## trigonal Ca2AsCl [No. 156], -1.5% biaxial strain in the (0001) plane
DFT (PBEsol) results
strain energy per atom: 3.018 meV atom⁻¹
average in-plane stress (tensile positive): -1.049 GPa

## Zr4Mo5Fe3 [C2/m]
EAM (force field) results
bulk modulus K: 205 GPa

## LaScO3 [P21/m]
DFT (PBE) results
mean bond length between the Sc site and its 7 nearest neighbours: 2.382 Å

## hexagonal KMoAsCl2 [No. 187]
PET-OMat-S (machine-learned potential) results
remark: without LO-TO splitting
ω_max(Γ): 275 cm-1

## monoclinic NiAl4 [No. 12], at 10 GPa
DFT (PBE) results
N(E) within ~0.2 eV of E_F: 0.350 states/eV per atom

## rhombohedral GaAs [No. 166]
GFN1-xTB (tight binding) results
C44: 25.77 GPa
Poisson's ratio (Voigt–Reuss–Hill average): 0.280
empirical Vickers hardness estimate: 3.883 GPa
polycrystalline P-wave velocity: 4.223 km s⁻¹
transverse elastic wave velocity in the polycrystal: 2.335 km s⁻¹
Debye temperature from elastic constants: 263.3 K
measured: GaAs (F-43m): Poisson's ratio 0.23, Knoop hardness 750 kgf/mm² (50 g load), longitudinal speed of sound 5.12 km/s, transverse speed of sound 3.35 km/s (300 K); GaAs (zincblende, F-43m): Debye temperature 355 K

## orthorhombic Ti3TaAl8 [No. 44]
EAM (force field) results
volume per atom: 17 Å³/atom

## monoclinic HfZrCl8 [No. 3], +0.75% biaxial strain in the (001) plane
PBE+D3(BJ) results
strain energy per atom: 0.107 meV atom⁻¹
average in-plane stress (tensile positive): 0.243 GPa

## EuH2 [Fm-3m]
PBE+U results
volume per atom: 16 Å³/atom
measured: EuH2 (Pnma): volume 14.20 Å³/atom (diffraction)

## orthorhombic Ni2InBi [No. 31], +3% biaxial strain in the (010) plane
DFT (PBE) results
longest In bond length in the first coordination shell: 2.881 Å
strain perpendicular to the (010) plane: -4.218 %

## monoclinic Ge2SiN4 [No. 9], +2.4% shear strain between [100] and [010]
DFT (PBEsol) results
calculated E_g^dir: 2.441 eV

## orthorhombic Nb2WMoS8 [No. 25]
PBE+D3(BJ) results
volume per atom: 18 Å³/atom

## tetragonal La2ScAlO6 [No. 87], +1% biaxial strain in the (001) plane
DFT (PBE) results
calculated E_gap: 3.7 eV

## rhombohedral SnZrO3 [No. 160], +1% biaxial strain in the (0001) plane
PBE+D3(BJ)-ATM results
volume per atom: 15 Å³/atom

## Ga2AlAs3 [Imm2], +1.6% biaxial strain in the (001) plane
DFT (PBEsol) results
strain energy per atom: 3.849 meV atom⁻¹
average in-plane stress (tensile positive): 1.680 GPa

## InTe, sheet, on the lattice of InSe
HSE06@PBE results
electron affinity: 3.5 eV

## SnGeO2S2 [Cmmm], at 8 GPa
r²SCAN+rVV10 results
remark: doubtful
N(E) within ~0.2 eV of E_F: 0.052 states/eV per atom

## orthorhombic HfZrO4 [No. 59], -3% biaxial strain in the (001) plane
PET-MAD-S 1.6 (machine-learned potential) results
volume per atom: 11 Å³/atom

## monoclinic Ti2SiO6 [No. 5], -3% uniaxial strain along [001], other dimensions held
AM05 results
remark: doubtful
m_h* (harmonic average over directions): 1.880 m_e
strain energy per atom: 3.181 meV atom⁻¹
uniaxial tensile stress (negative in compression): -1.259 GPa

## CoC2N2S2, sheet, +1% biaxial strain in its plane
DFT (PBE) results
maximum spin magnetic moment on a single atom: 0.754 μ_B

## orthorhombic Mo2S3Se [No. 31]
MACE-MPA-0+D3(BJ) (machine-learned potential) results
E_form: -0.9 eV/atom

## monoclinic SnPbGe2Se4 [No. 6], +2.25% biaxial strain in the (001) plane, other dimensions held
DFT (LDA) results
m_h* (harmonic average over directions): 0.434 m_e
strain energy per atom: 7.694 meV atom⁻¹
average in-plane stress (tensile positive): 2.127 GPa

## tetragonal CoVSi2 [No. 123]
DFT (PBE) results
N(E) within ~0.2 eV of E_F: 0.874 states/eV per atom
⟨v_F⟩: 1.973 10⁵ m/s

## rhombohedral TaNb2C3 [No. 155]
revPBE results
calculated E_gap: 0.0 eV